When a (11-20)-oriented LaZnSi surface [P-6m2] (23.0 Å thin film) is calculated with r2SCAN+SOC, the density of states within about 0.2 eV of the Fermi level is 0.721 states/eV per atom.
When a silver-for-indium substitution (Ag_In) (8-fold site) in IrIn3 [P4_2/mnm] (1 out of 24) is calculated with vdW-DF-C09 (remark: doubtful: it includes the strain energy of another functional's geometry), the substitution energy is 0.1 eV.
When P substituting for O (5-fold site) in BaAl2O4 [P6322] (1 in 24) is calculated with DFT-PBEsol, the net spin moment of the cell is 1 μB and the largest spin moment on one atom is 0.404 μB.
When a (100)-oriented BaAl2Sn2 surface [P4/nmm] (10.1 Å thin film) is calculated with DFT-HSE06, the theoretical band gap is 0.0 eV.
We ran DFT-HSE06 on the (11-20) surface of Ge5SSe3Te [R3m] (4.0 Å film) and found that its theoretical band gap is 1.5 eV.
When HfMoO4 [I4_1/amd] is calculated with N12 (remark: doubtful: it includes the strain energy of another functional's geometry), the formation energy is -2.5 eV per atom.
When Ba substituting for La in LaPbO2Cl [P21/m] (1 in 6) is calculated with DFT-r2SCAN, the substitution energy is 3.6 eV.
We ran DFT-HSE06 on a (101) surface slab of Mg3AuAg2 (~9 Å thick ({310} of the parent cubic lattice), outermost Ag replaced by Cu) and found that its density of states within about 0.2 eV of the Fermi level is 0.303 states/eV per atom.
When AgCuGa2Se4 [Amm2] is calculated with DFT-PBEsol, the elastic Debye temperature is 231.7 K.
We ran DFT-PBEsol on CoNi2Zn [I4/mmm] and found that its density of states within about 0.4 eV of the Fermi level is 1.112 states/eV per atom, its spin polarisation near the Fermi level is -57.42 % and its largest spin moment on one atom is 1.526 μB.
We ran DFT-HSE06 on a (010)-oriented BeHg4Te5 surface [Cm] (6.7 Å thin film) and found that its mean distance to the nearest neighbour is 2.639 Å, its distance between the film's outermost nuclei is 5.026 Å and its shortest distance between two atoms is 2.381 Å.
In the lab, Sr0.5Ba0.5Nb2O6 (tetragonal tungsten bronze, P4bm) shows a band gap of 3.26 eV (ceramic, spectroscopic ellipsometry). We ran DFT-HSE06 on BaSrNb4O12 [P2/m] and found that its theoretical band gap is 4.1 eV.
We ran TM on a tantalum-for-titanium substitution (Ta_Ti) in TiPt2Cu [I4/mmm] (Ta doping level: 20%) and found that its density of states within about 0.4 eV of the Fermi level is 0.394 states/eV per atom.
When the (001) surface of CuWO4 [P21/c] (5.3 Å film) is calculated with N12 (remark: not the ground state), the ionization potential is 7.1 eV.
When a vanadium-for-niobium substitution in CuAu-type NbIr (1 out of 16) is calculated with DFT-r2SCAN, the density of states within about 0.4 eV of the Fermi level is 0.795 states/eV per atom.
We ran DFT-PBEsol on Mg2NiGa8 [P4/mmm] and found that its density of states within about 0.4 eV of the Fermi level is 0.368 states/eV per atom.
We ran PBEsol+DMFT on the neutral lanthanum vacancy (V_La) in Ba2La2NiTe2O12 [R-3] (38 atoms per supercell) and found that its largest lasting moment of a d shell in the paramagnet is 1.830 μB and its largest instantaneous moment of a d shell is 1.876 μB.
We ran TM on the (110) surface of HfMoSi4 [P4/mmm] (6.8 Å film) and found that its surface energy is 2.2 J/m².
When SrCaO4 [C2/m] is calculated with HISS, the theoretical band gap is 5.3 eV.
We ran DFT-HSE06 on BaScTe3 [C2/m] and found that its theoretical band gap is 1.5 eV.
We ran DFT-PBEsol on a (001) film of ScZr8 (about 9 Å thick, with Lu for the outermost Sc) and found that its mean distance to the nearest neighbour is 3.003 Å, its height between the outermost atoms is 7.086 Å and its distance from a replaced site to the nearest atom of the rest of the film is 3.201 Å.
When the (100) surface of Sc5SnBi4 [I4/m] (9.4 Å film) is calculated with HISS, the theoretical band gap is 0.0 eV.
When neutral iridium on the scandium site (Ir_Sc) in Sc2IrInO8 [Cmmm] (24 atoms per supercell) is calculated with HSEsol, the density of states within about 0.4 eV of the Fermi level is 0.230 states/eV per atom.
We ran mBEEF on a thallium-for-rubidium substitution (Tl_Rb) in RbCu2VS4 [Ama2] (1 out of 4) (remark: doubtful: it includes the strain energy of another functional's geometry) and found that its substitution energy is 2.2 eV.